DFT results

Crystal & Space group & System & measured & Theory & Remark & Result \\
\hline
La$_{4}$Te$_{3}$S & R$\bar{3}$m, #166 & - & - & r²SCAN+rVV10 & - & net magnetization 0.00 μB per atom \\
CsHoZnSe$_{3}$ & Cmcm, #63 & - & volume = 29.64 Å³/atom (153 K, diffraction) & HSE06 hybrid DFT & - & average volume per atom 30.6 Å^3/atom \\
Ti$_{7}$Nb$_{8}$FeC$_{16}$ & P$\bar{1}$, #2 & spin-restricted & - & r2SCAN meta-GGA & - & formation energy -0.70 eV/atom \\
Hf$_{3}$BN$_{2}$ & Immm, #71 & - & - & DFT (PBEsol) & - & volumetric mass density 13.13 g cm⁻³; E$_{compound}$ − E$_{competing}$ phases 39 meV/atom; density of states at the Fermi level 0.23 per eV per atom \\
ErInF$_{6}$ & Fm$\bar{3}$m, #225 & - & - & r²SCAN+rVV10 & 4f moments left out & net magnetization 0.00 μB per atom \\
LuFe$_{4}$B & P6/mmm, #191 & - & - & r2SCAN meta-GGA & - & bulk modulus 161 GPa \\
TbSbTe & Pnma & - & - & r2SCAN meta-GGA & - & shear modulus G 37 GPa; E-modulus 93 GPa \\
La$_{3}$Pd$_{2}$Cu$_{3}$ & P$\bar{6}$2m, #189 & - & - & r2SCAN meta-GGA & - & net magnetization 0.00 μB per atom \\
Na2Ta4O11 & R-3c & - & - & r2SCAN meta-GGA & - & net magnetization 0.00 μB per atom \\
Li$_{3}$Cu$_{8}$ & P$\bar{1}$, #2 & (011) surface plane & - & r2SCAN meta-GGA & - & specific surface energy 1.26 J/m2 \\
Sc2N & R-3m & - & - & r2SCAN meta-GGA & - & average volume per atom 16.0 Å^3/atom \\
Ba$_{2}$SnTe$_{3}$ & C2/c, #15 & (201) surface plane & - & r²SCAN+rVV10 & - & specific surface energy 0.39 J/m2 \\
TiPdAu$_{2}$ & Pmmn, #59 & - & - & r2SCAN meta-GGA & - & shear modulus G 59 GPa; E-modulus 160 GPa \\
NaSmTe$_{2}$ & R$\bar{3}$m, #166 & (10$\bar{1}$4) surface plane & - & r²SCAN+rVV10 & 4f levels left out & ionization potential 5.09 eV \\
Pt$_{3}$Te$_{8}$ & R$\bar{3}$, #148 & - & - & r²SCAN+rVV10, harmonic & - & lowest zone-center optical phonon frequency from r2SCAN (imaginary modes shown as negative) 52 cm⁻¹; largest vibrational wavenumber at the Brillouin-zone centre (r2SCAN, LO shift omitted) 164 cm⁻¹; ω$_{min}$ at cell-doubling q-points (r2SCAN, negative if imaginary) 37 cm⁻¹; r2SCAN most negative phonon frequency (0 if no imaginary modes) 0 cm⁻¹; maximum phonon wavenumber at the r2SCAN level 164 cm⁻¹; r2SCAN phonon frequency averaged over all modes 105 cm⁻¹ \\
rhombohedral Bi2Te3 & R-3m & - & - & r²SCAN+D4 & - & minimum optical phonon frequency at q = 0 38 cm⁻¹; maximum phonon frequency ω$_{max}$ at Γ (with NAC) 146 cm⁻¹; cross-plane static permittivity ε$_{s}$ 20.53 \\